G0W0 with spin-orbit coupling run on hexagonal Ba6Y2Ti4O17 (P6_3/mmc, No. 194) finished: calculated energy gap = 4.86 eV
hybrid DFT (HSE06) run on AlTaO4 (Pbcn) finished: calculated energy gap = 4.99 eV
G0W0 with spin-orbit coupling run on tetragonal BeGa2SiAs4 (I-4, No. 82) finished: calculated energy gap = 1.80 eV
vdW-DF-cx run on MgNb2N2 (R-3m), no spin finished: calculated energy gap = 0.00 eV
hybrid DFT (HSE06) run on orthorhombic Mg7Zn8In5N5S15 (Pmc2_1, No. 26) finished: calculated energy gap = 1.41 eV
DFT (r2SCAN) run on orthorhombic ThCoC2 (Amm2, No. 38) finished: calculated energy gap = 0.00 eV [lab value: band gap = 0 eV (a metal, no gap)]
hybrid DFT (HSE06) run on orthorhombic La2ZrO5 (Pnma, No. 62) finished: calculated energy gap = 5.21 eV
DFT (r2SCAN) run on ScZrTiRu3 (P4mm) finished: calculated energy gap = 0.00 eV
hybrid DFT (HSE06) run on tetragonal YNi2Si2 (P4/nmm, No. 129) finished: calculated energy gap = 0.00 eV
hybrid DFT (HSE06) run on LuBN2 (R-3c) finished: calculated energy gap = 3.72 eV
DFT (r2SCAN) run on trigonal Ta4CN (P-3m1, No. 164) finished: calculated energy gap = 0.00 eV
hybrid DFT (HSE06) run on tetragonal ZnS (zinc sulphide) (P4_2/mnm, No. 136) finished: calculated energy gap = 3.52 eV [lab value: ZnS (sphalerite, F-43m): band gap = 3.6 eV]
hybrid DFT (HSE06) run on tetragonal BaSr2Cu2Sc2O5S2 (I4/mmm, No. 139) finished: calculated energy gap = 3.19 eV [lab value: BaSr2Cu2Sc2O5S2 (alloy, I4/mmm): band gap = 3.21 eV (diffuse reflectance)]
DFT (r2SCAN) run on hexagonal TiTaWGeC2 (P6_3mc, No. 186) finished: calculated energy gap = 0.00 eV
hybrid DFT (HSE06) run on cubic CuBC4N4 (copper(I) tetracyanoborate) (P-43m, No. 215) finished: calculated energy gap = 4.83 eV
DFT (r2SCAN) run on hexagonal Hf5ZrTi3 (P6_3/mcm, No. 193) finished: calculated energy gap = 0.00 eV